DFT results

VASP (RPBE) predicts that −0.9% strained Ir(111) with a surface layer of Pd and a subsurface layer of Rh has a centre of gravity of the d band of -1.96 eV, a lowest second-layer exchange energy of 0.49 eV, a residual of OH from the linear scaling relationship (LSR) of 0.10 eV and a η(ORR) of 0.621 V.
r2SCAN+rVV10 gives the (1 1 1) surface plane of L12 TiPd3 a surface formation energy of 2.0 J/m².
PBEsol gives Rh8Cu3Sn6 [R-3] an E_f of -0.4 eV per atom.
r²SCAN predicts that TlBF4 [I41/amd, no. 141] has a volume of 15 A^3/atom. In the lab, TlBF4 (Pnma) shows a volume of 16.17 Å³/atom (diffraction).
r2SCAN+rVV10 predicts that the rubidium lithium lead chloride RbLi4Pb2Cl13 [P1, no. 1] has a total magnetic moment per atom of 0.0 μB/atom.
r2SCAN+rVV10 gives the (01-12) surface plane of tantalum rhenium oxide TaReO6 [R-3, no. 148] a surface formation energy of 0.9 J/m².
learned potential, on a structure that it relaxed and DFT didn't gives the (0001) surface plane of ruthenium iridium boride Ru2Ir2B [P63/mmc, no. 194] an E_ads(N) (MLIP relaxation and energy) of 0.30 eV, an E_ads(O) (MLIP relaxation and energy) of 1.00 eV and a MLIP adsorption energy difference (N minus O) at MLIP-optimized geometries of -0.71 eV.
PBEsol predicts that thallium ejected from its lattice site in GaSb under an applied strain of +1% has a formation energy E_f of the Frenkel pair of 2.95 eV and a relaxation volume ΔV per pair of -8.72 Å³.
HSE06 predicts that TlTaS3 [Pnma] has a computed minimum vertical gap between the valence and conduction bands of 1.12 eV. In the lab, it shows a band gap of 0.78 eV (chain structure of edge-sharing double octahedra, powder, optical measurement).
r2SCAN+rVV10 predicts that the (1 0 0) surface plane of niobium rhodium antimonide NbRhSb [Pnma, no. 62] has a surface formation energy of 1.4 J/m².
r2SCAN+rVV10 gives RuTeS [P213, no. 198] a total magnetic moment per atom of 0.0 μB/atom.
r2SCAN with spin-orbit coupling gives CsAs4O6I [P6/mmm, no. 191] a VBM spin splitting (r2SCAN) of 0.000 meV, a valence-band-edge Rashba constant calculated with r²SCAN of 0.00 eV Å, a r²SCAN spin-splitting energy ΔE at the CBM of 0.000 meV, a Rashba parameter at the conduction band minimum (r2SCAN) of 0.00 eV Å and a valley splitting energy at the top of the valence band with the r2SCAN meta-GGA of 0.000 meV.